* SnSi5C6 (P3m1), -2.4% biaxial strain in the (0001) plane: DFT (PBEsol) volume 11 Å³ per atom
* RbKAuAs (Ama2, orthorhombic): SCAN+rVV10 formation energy -0.6 eV per atom
* α-Sn (Fd-3m): GFN1-xTB (tight binding) volume 34 Å³ per atom; vs experiment: volume 34.19 Å³/atom (diffraction)
* KVBr4Cl2 (I-4m2, tetragonal): DFT (PBEsol) volume 30 Å³ per atom
* Ti4IrRh (P4/mmm, tetragonal): hybrid DFT (HSE06) lowest optical phonon at the zone centre (negative if imaginary) 105.9 cm⁻¹
* Ba2MgCdAu4Zn4 (C2/m, monoclinic): PET-OMat-S (machine-learned potential) formation energy -0.5 eV per atom
* MgLaNi2Sb2 (P-3m1, trigonal): RPA@r2SCAN formation energy -0.7 eV per atom
* Y2Zn6Ga (P-3m1, trigonal): HISS calculated band gap 0.0 eV
* KAg2PS4 (I-42m, tetragonal): hybrid DFT (HSE06) lattice constant a 6.621 Å, lattice constant c 8.471 Å, density 3.703 g/cm³, mean distance to the nearest neighbour 2.335 Å; vs experiment: a = 6.647, c = 8.169 Å (diffraction)
* LaTlS2 (R3m, rhombohedral): vdW-DF2 electron effective mass 2.74 electron masses
* HfV2WO10 (P4, tetragonal): DFT-LDA (remark: doubtful) hole mass (harmonic mean over directions) 0.592 m_e
* TaN2F4 (P-1), -3% uniaxial strain along [001]: MVS density of states within about 0.2 eV of the Fermi level 0.694 states/eV per atom
* Ta5Fe (P4/mmm, tetragonal): HSE12s (remark: doubtful: it relaxed to a cell whose proportions differ from the given one's by over 8%) density of states within about 0.2 eV of the Fermi level 0.808 states/eV per atom, spin polarisation near the Fermi level 15.17 %, largest spin moment on one atom 3.556 μB
* Pb3S2Se (P-3m1, trigonal): DFT (r2SCAN) (remark: doubtful) hole mass (harmonic mean over directions) 0.144 m_e
* fct iron platinum, at p = 12 GPa: SCAN density of states within about 0.2 eV of the Fermi level 0.543 states/eV per atom, mean Fermi velocity 5.988 10⁵ m/s, spin polarisation near the Fermi level -47.29 %, largest spin moment on one atom 3.157 μB; vs experiment: FePt (P4/mmm): ordered moment 2.8 μB (for Fe, by neutron diffraction, on a bulk sample)
* WTi2TaC4 (R3m, rhombohedral): TM density of states within about 0.2 eV of the Fermi level 0.336 states/eV per atom